Calculated properties

| Crystal | Space group | System | Theory | Result | expt. |
|---|---|---|---|---|---|
| B1 scandium(III) nitride | - | - | DFT-LDA | Hill-averaged Poisson ratio 0.190; longitudinal wave velocity of the polycrystalline aggregate 10.13 km s⁻¹; polycrystalline transverse sound velocity 6.267 km s⁻¹; ΘD (elastic) 928.0 K | Debye temperature = 721 K |
| yttrium sesquioxide | R-3c, no. 167 | biaxially strained by -2.4% in the (11-20) plane | GGA-PBE | V/N 14.3 Å^3/atom | unstrained Y2O3 (Ia-3): volume = 15.07 Å³/atom (298 K, diffraction) |
| Al₂CuIr | P4/mmm, no. 123 | under an applied pressure of 2 GPa | GGA-PBEsol | mean density of states in a window of roughly ±0.2 eV centred on EF 0.264 states/eV per atom; mean Fermi speed 7.178 10⁵ m/s | - |
| VZrSe₄ | Pc, no. 7 | biaxially strained by -3.6% in the (001) plane, cell otherwise fixed | SevenNet-0 (machine-learned potential) | ΔE vs. the undeformed cell 28.68 meV atom⁻¹; mean in-plane normal stress in the tension-positive convention -6.272 GPa | - |
| Sn₆Mn₆Mg | P6/mmm, no. 191 | AFM, alternating (0001) planes | GGA-PBE | net spin moment 0.00 μB per atom | - |
| TaMoGeSi3 | Amm2 | - | BLYP | formation energy from the elements -0.01 eV/atom | - |
| high tridymite (silicon(IV) oxide) | - | +2.4% [11-20] uniaxial strain | non-SCC DFTB (tight binding) | ΔE vs. the undeformed cell 4.408 meV atom⁻¹; uniaxial normal stress (compression negative) 3.643 GPa | - |
| PtVTe₄ | P2/m, no. 10 | under an applied pressure of 8 GPa | GGA-PBE | net spin moment 0.28 μB per atom | - |